Simulation summary

formula  symmetry  method  remark  cell volume per atom [Å³ per atom]  measured
ordered In0.5Ga0.5Sb  #31  MACE-MPA-0 (machine-learned potential)  -  32.8  -
Mn2Sb  #129  MACE-MPA-0 (machine-learned potential)  not the ground state  16.7  volume = 18.17 Å³/atom (diffraction)